First-principles data

- Ba4Ti3O10 in No. 42: DFT-r2SCAN hydrostatic piezoelectric charge coefficient 25.7 pC/N, lowest eigenvalue of the piezoelectric strain tensor d_3jk (field along polar axis 3) -11.7 pC/N, maximum shear piezoelectric coefficient 151.0 pC/N, maximum thickness-shear electromechanical coupling coefficient k² 59.0 %
- SrPtTl2 in Cmcm: PBEsol with the coupling to phonons linear specific heat coefficient 7.52 mJ/(mol K²)
- hydrophilite (CaCl2): r2SCAN+rVV10 Γ_4ph/Γ_total of heat-carrying phonons at 300 K (r2SCAN, BTE) 21 %, LTC in the direction of easiest heat flow at 300 K from the phonon Boltzmann equation at the r2SCAN level 2.78 W/mK
- Li2PtGa in P42/mmc: DFT-r2SCAN volume 14 Å³ per atom; vs observed: Li2PtGa (F-43m): volume 13.97 Å³/atom (diffraction)
- Nb2In7C in No. 160: DFT-r2SCAN volume 22 Å³ per atom
- clinopyroxene ZnSiO3 in No. 15: DFT-HSE06 theoretical VBM–CBM gap 5.6 eV
- RbGeH3 in R3m: GW (G0W0 from r2SCAN) theoretical VBM–CBM gap 5.2 eV
- Sr2H3Br in P-3m1: DFT-r2SCAN volume 18 Å³ per atom